DFT results

## ordered Hf0.75Zr0.25Cl (Pm)
HSE06 hybrid DFT results
theoretical band gap: 0.00 eV

## Na2CdO2 (C2)
HSE06 hybrid DFT results
theoretical band gap: 2.25 eV

## Au5Pd2K2Rb (Cmmm)
r2SCAN meta-GGA results
theoretical band gap: 0.00 eV

## TiZr3Ba4O12 (P4/mmm)
HSE06 hybrid DFT results
theoretical band gap: 3.37 eV

## Al2BeSe4 (I-4)
HSE06 hybrid DFT results
theoretical band gap: 3.28 eV

## ordered In0.75Ga0.25Br (Pmm2)
DD-r²SCANH with spin-orbit coupling results
theoretical band gap: 1.38 eV

## CrLa2N4 (P21/m)
HSE06 hybrid DFT results
theoretical band gap: 2.70 eV

## PdK2Br4 (I4/mmm)
r²SCAN+rVV10 results
theoretical band gap: 0.00 eV
observed: PdK2Br4 (P4/mmm): optical gap 1.82 eV (single crystal, 8 K, optical absorption)